Simulation summary

Compound	Symmetry	System	Method	Remark	Result	observed
Ge3Si3N8	P-6	In substituting for Ge, 1 in 6	DFT (PBEsol)	doubtful: the moment doesn't fit the electron count, so bands are partly filled on this k-mesh	net magnetic moment of the simulation cell (spin only) 0.669 μB; maximum local spin moment 0.194 μB	-
B4MgTi	Immm	-	DFT (PBE)	-	formation energy -0.53 eV per atom	-
Zn	-	(0001) film, about 7 Å thick, with Al for the outermost Zn	MS2	-	density of electronic states g(E) within roughly 0.2 eV on either side of the Fermi level 0.455 states/eV per atom	-
PtSeTe	P3m1	neutral Te vacancy, 27-atom cell	PBE+D3(BJ)	-	density of electronic states g(E) within roughly 0.4 eV on either side of the Fermi level 0.411 states/eV per atom	-
theta-Al2O3	C2/m	(110) surface, 11.4 Å film	DFT (r2SCAN)	-	electron affinity 2.81 eV	Al2O3 (phase not stated): electron affinity 1.92 eV
Ge4HfSi4Ti2Zr	C222	-	DFT (LDA)	doubtful: it includes the strain energy of another functional's geometry	formation energy -0.56 eV per atom	-
LuO6ScY2	R3	-	SevenNet-l3i5 (machine-learned potential)	-	elastic stiffness c44 54.62 GPa; Hill-averaged Poisson ratio 0.267; longitudinal wave velocity of the polycrystalline aggregate 6.145 km s⁻¹; speed of sound (shear waves, polycrystal) 3.466 km s⁻¹; Debye temperature from elastic constants 466.6 K	-
PdPtS4	P2/m	two-dimensional (2D) nanosheet, 1 layer	DFT (LDA)	-	energy of cleavage 0.60 J/m^2	-
alpha-MoSi2	I4/mmm	(001) surface, 3.9 Å film	DFT (PBE)	-	density of electronic states g(E) within roughly 0.2 eV on either side of the Fermi level 1.141 states/eV per atom	-
orthorhombic chromium monoboride	-	-	MACE-MPA-0 (machine-learned potential)	-	volume 8.2 Å3/atom	volume 8.50 Å³/atom (diffraction)
N8Si3Zr3	R3	neutral N vacancy (next to 1 Si), 28-atom cell, from the pure elements	MACE-MPA-0 (machine-learned potential)	-	defect formation energy 2.08 eV	-
AlGa2InS6	R3	-	DFT (PBEsol)	-	hole eff. mass (directional harmonic avg.) 0.600 m₀; isotropic shear modulus μ (Hill approximation) 34.63 GPa; modulus of elasticity (Hill average) 92.28 GPa; highest zone-center phonon frequency of the computed cell 367.7 cm⁻¹; enthalpy of mixing ΔH_mix from the R-3 end members GaAlS3 and GaInS3 13.02 meV/atom; Hill-averaged Poisson ratio 0.332	-
Sb4Se3Te3	Cm	sheet, 1 layer	PBE+D3(BJ)	doubtful	electron affinity 4.64 eV	-
SnS2 (tin(IV) sulfide)	I-42d	(110) surface, 5.7 Å film	CHGNet 0.3.0 (machine-learned potential)	-	surface formation energy 0.09 J/m^2	-
4H-zinc sulphide	P6_3mc	neutral Zn vacancy (site 2 of 2), under +1.6% of biaxial strain in the (0001) plane, 32-atom cell, Zn-rich	DFT (PBEsol)	-	defect formation energy 4.11 eV	-
HfSi4Ti (010) surface	Amm2	5.4 Å film	vdW-DF-C09	-	computed bandgap 0.00 eV	-
AsO7VZn2	Cm	Br at the O position (site 3 of 5), 1 in 21	DFT (PBEsol)	-	net magnetic moment of the simulation cell (spin only) 0.999 μB	-
GaIn3Se4	Cm	two-dimensional (2D) nanosheet, 2 layers	PBE+D3(BJ)	-	computed minimum direct energy gap 1.092 eV	-
TaN	P-62m	(10-10) surface, 12.1 Å film	DFT (PBE)	-	surface formation energy 2.65 J/m^2	-
CuInSSe (11-20) surface	P3m1	8.0 Å film	PET-MAD-S 1.6 (machine-learned potential)	-	surface formation energy 0.31 J/m^2	-
Al3As4In	R3m	Sn at the As position (site 4 of 4), 25% Sn	hybrid DFT (HSE06)	-	computed E_gap (HOMO-LUMO) 0.000 eV	-
stishovite (SiO2)	P42/mnm	(100) surface, 10.6 Å film	DFT (LDA)	-	IP 9.06 eV	SiO2 (amorphous): ionisation energy 9.4 eV
Ge2PbSn (11-20) surface	R3m	4.5 Å film	PBE+D3(BJ)	-	electron affinity 4.12 eV	-
InN (indium(III) nitride)	-	(10-10) surface, 6.2 Å film	optB88-vdW	-	computed minimum direct energy gap 0.753 eV	bulk InN (wurtzite, P63mc): band gap 0.7 eV (298 K, approximate)
Ir2Ru	P-3m1	-	DFT (PBE)	-	volume 14.3 Å3/atom	-
C2SiTi (11-20) surface	P3m1	8.0 Å film	DFT (PBE)	-	surface formation energy 1.92 J/m^2	-
Zr2AlC MAX phase	P63/mmc	neutral Zr vacancy, 32-atom cell, from the pure elements	PET-OMat-S (machine-learned potential)	-	defect formation energy 4.92 eV	-
GePb5Se6Sn2Te2	Cm	-	DFT (LDA)	doubtful	me* 0.18 m₀	-
Ta2VW3 (010) surface	Cmmm	9.0 Å film	DFT (PBEsol)	-	surface formation energy 3.03 J/m^2	-
Cl3RbTl	Fm-3m	-	DFT (r2SCAN)	-	volume 34.2 Å3/atom	-
Ge2SeSnTe2	P3m1	-	DFT (PBE)	-	formation energy -0.20 eV per atom	-
B1 zirconium mononitride (110) surface	-	9.7 Å film	rev-vdW-DF2	-	computed bandgap 0.00 eV	bulk ZrN (NaCl type, Fm-3m): band gap 0 eV (a metal, no gap)